compound & space group & system & theory & remark & VBM depth below vacuum [eV] & experiment \\
\hline
GeBi$_{2}$Te$_{4}$ & R$\bar{3}$m & ultrathin sheet, 2-layer & r2SCAN+rVV10 & - & 5.02 & - \\
In$_{4}$Se$_{3}$S & C2/m & ultrathin sheet, 2-layer & PBEsol+D3 & - & 5.71 & - \\
zirconium pentatelluride (ZrTe$_{5}$) & - & ultrathin sheet & HSE06@PBE & doubtful: the k-points may have missed a band edge, or a crossing of bands & 4.43 & - \\
Cd$_{2}$SeTe & R3m & (11$\bar{2}$0) slab, thickness t = 8.9 Å & DFT (PBE) & - & 5.43 & - \\
rock-salt scandium mononitride & - & (0 0 1) slab, thickness t = 6.7 Å & DFT (PBEsol) & - & 3.53 & - \\
strontium chloride (SrCl$_{2}$) & - & (010)-oriented slab, slab thickness of about 13 Å & LAK & - & 7.96 & - \\
zinc telluride (ZnTe) & - & (1 1 0) slab, thickness t = 4.4 Å & RPBE+D3(BJ) & - & 5.37 & ionisation energy = 5.76 eV ((110) face) \\
rock-salt sodium iodide & - & (0 0 1) slab, thickness t = 12.8 Å & HSE06 hybrid DFT & - & 6.69 & NaI (Fm-3m): ionisation energy = 7.26 eV (photoelectric threshold) \\
rock-salt lithium chloride & - & (1 1 0) slab, thickness t = 8.9 Å & LAK & - & 7.07 & - \\
Sn$_{2}$GeS$_{5}$Se & - & ultrathin sheet & DFT (PBE) & doubtful & 6.58 & - \\
Sb$_{2}$SSeI$_{2}$ & Pmc2$_{1}$ & ultrathin sheet, 2-layer & DFT-LDA & - & 5.97 & - \\
ZnHgSe$_{2}$ & P3m1 & (11$\bar{2}$0) slab, thickness t = 4.2 Å & PBE+D3(BJ) & - & 5.87 & - \\